Computed values

V₆IrNi (space group Pm-3) was studied in GAM, where its near-Fermi-level density of states (DOS, window half-width ≈ 0.4 eV) equals 1.093 states/eV per atom.
Within r²SCAN, the (010) surface of LiSeAsS (space group Cm) (5.3 Å film) is found to have a theoretical band-gap energy of 1.8 eV.
Within BLYP, RbO4I (space group I41/a) (remark: doubtful: it includes the strain energy of another functional's geometry) is found to have a ΔH_f of -0.7 eV per atom.
A La-on-Sr substitution (site 2 of 2) in Sr₃Cu₄As₄ (space group P-3m1) (1 in 9) was studied in LDA, where its near-Fermi-level density of states (DOS, window half-width ≈ 0.4 eV) equals 0.362 states/eV per atom.
Within optPBE-vdW, the (110) CaSn₂S₃ surface (space group I4/mmm) (8.6 Å film) is found to have an electron affinity of 3.4 eV.
CuNi₂GeO₆ (space group R3) was studied in AM05, where its theoretical band-gap energy equals 0.0 eV.
the (110) TaNbCo surface (space group Fmmm) (8.5 Å film) was studied in PBEsol, where its near-Fermi-level density of states (DOS, window half-width ≈ 0.2 eV) equals 1.097 states/eV per atom.
Within AM05, the (10-10) surface of Ti2C (space group P-3m1) (10.5 Å film) is found to have a near-Fermi-level density of states (DOS, window half-width ≈ 0.2 eV) of 1.004 states/eV per atom.
Within PBEsol+SOC, the (001) UWC₂ surface (space group Pnma) (5.5 Å film) (remark: doubtful: it includes the strain energy of another functional's geometry) is found to have a surface energy of 3.4 J/m².
A Mo-on-Sn substitution in NaCl-type SnSe (1 in 16) was studied in PBEsol+DMFT, where its largest lasting magnetic moment of any d shell in the paramagnetic regime equals 3.073 Bohr magnetons and its instantaneous d-shell moment (maximum over sites) equals 3.286 Bohr magnetons.
CsHF₂ (space group C2/m) was studied in PBEsol, where its average electron effective mass equals 0.56 m_e.
A P-on-Se substitution (site 3 of 4) in Pt₅Se₈Te₂ (space group P-3m1) (1 in 24) was studied in r²SCAN+D3(BJ), where its lattice constant a equals 3.794 Å, its lattice constant c equals 25.83 Å, its average bond length at the dopant site (3 nearest neighbors) equals 2.416 Å and its volume change per atom equals -0.361 %.
Within r²SCAN, the (001) Ba₂VO₄ surface (space group I4/mmm) (13.3 Å film) is found to have a surface energy of 0.4 J/m².
Within HSE06, Si substituting for Sb in Cs2SbSnH (space group P-1) (1 in 6) is found to have a theoretical maximum gap around the Fermi energy of 0.611 eV, a theoretical highest occupied to lowest unoccupied eigenvalue gap of 0.611 eV, a net spin magnetization integrated over the cell of 1 Bohr magnetons and a highest spin magnetic moment among all atomic sites of 0.180 Bohr magnetons.
CoNi₂Cu₂Al₅ (space group P4mm) was studied in r²SCAN, where its near-Fermi-level density of states (DOS, window half-width ≈ 0.4 eV) equals 0.307 states/eV per atom, its spin polarization P close to the Fermi level equals 0.54 % and its highest spin magnetic moment among all atomic sites equals 0.809 Bohr magnetons.
Within r²SCAN+rVV10, a Cu-on-Cd substitution in Mg₃CdSe₄ (space group P-43m) (1 in 8) is found to have a net spin magnetization integrated over the cell of 1 Bohr magnetons and a highest spin magnetic moment among all atomic sites of 0.385 Bohr magnetons.
Within r²SCAN, a neutral Co monovacancy in MnRuCoSi (space group F-43m) (32-atom cell) (remark: doubtful) is found to have an average displacement of first-nearest-neighbor atoms away from the defect site of -0.061 Å and a maximum atomic displacement in the host lattice of 0.103 Å.
Within PBEsol, the (001) GdScSb surface (space group P4/nmm) (8.2 Å film) is found to have a near-Fermi-level density of states (DOS, window half-width ≈ 0.2 eV) of 1.594 states/eV per atom, a spin polarization P close to the Fermi level of -38.05 % and a highest spin magnetic moment among all atomic sites of 6.752 Bohr magnetons.
Within PBEsol, a neutral Bi monovacancy in Ti₅InBi₂ (space group C2/c) (32-atom cell) is found to have a near-Fermi-level density of states (DOS, window half-width ≈ 0.4 eV) of 1.097 states/eV per atom.
chalcopyrite LiGaTe₂ was studied in PBEsol, where its ΔH_f equals -0.6 eV per atom.
the (11-20) Hf₄InC₂As surface (space group P-6m2) (5.0 Å film) was studied in PBEsol, where its work function equals 3.8 eV.
Na₂ZnSnS₄ (space group I-42m) was studied in HSE06, where its average electron effective mass equals 0.28 m_e.
Within LDA, a neutral Zn monovacancy in Mg₄Rh₅Zn (space group P4/mmm) (40-atom cell, from the pure elements) (remark: doubtful: it includes the strain energy of another functional's geometry) is found to have a formation energy of 3.6 eV.
the (110) La₄RuAu surface (space group C2/c) (13.9 Å film) was studied in HSE06, where its near-Fermi-level density of states (DOS, window half-width ≈ 0.2 eV) equals 0.758 states/eV per atom.
Within DD-RSH-CAM, RbAg3CdC6N6 (space group P312) is found to have a theoretical maximum gap around the Fermi energy of 5.775 eV and a theoretical highest occupied to lowest unoccupied eigenvalue gap of 5.775 eV.
Within HISS, the (11-20) surface of Ca2Mg2Cu (space group R-3m) (7.8 Å film) (remark: doubtful: it includes the strain energy of another functional's geometry) is found to have a surface energy of 0.7 J/m².
A (001) surface slab of KHgSe (about 7 Å thick (on the ordered crystal's own axes)) was studied in optB88-vdW, where its electron affinity equals 2.3 eV.
W₃CrB₄ (space group Imm2) was studied in PBEsol, where its θ_D from elastic constants equals 611.8 K.
Within HSE06, Pb₂Se₅ (space group P1) is found to have a lattice constant a of 5.493 Å, a unit cell dimension b of 6.140 Å and a lattice constant c of 6.299 Å.
Ba₄Ru₃O₁₀ (space group Cmce) was studied in r²SCAN, where its near-Fermi-level density of states (DOS, window half-width ≈ 0.4 eV) equals 0.324 states/eV per atom, its spin polarization P close to the Fermi level equals -54.56 % and its highest spin magnetic moment among all atomic sites equals 1.070 Bohr magnetons. As measured, it has an ordered moment of 1 μB (for Ru, neutron powder diffraction).
BeSiSb₂ (space group I-42d) was studied in SevenNet-l3i5+D3(BJ) (machine-learned potential), where its K_0 equals 78 GPa.
Within HSE06, the (100) BaSF surface (space group C2/m) (8.8 Å film) is found to have a ⟨d_NN⟩ of 2.378 Å, a geometric slab thickness excluding atomic radii of 7.648 Å and a shortest interatomic distance of 2.073 Å.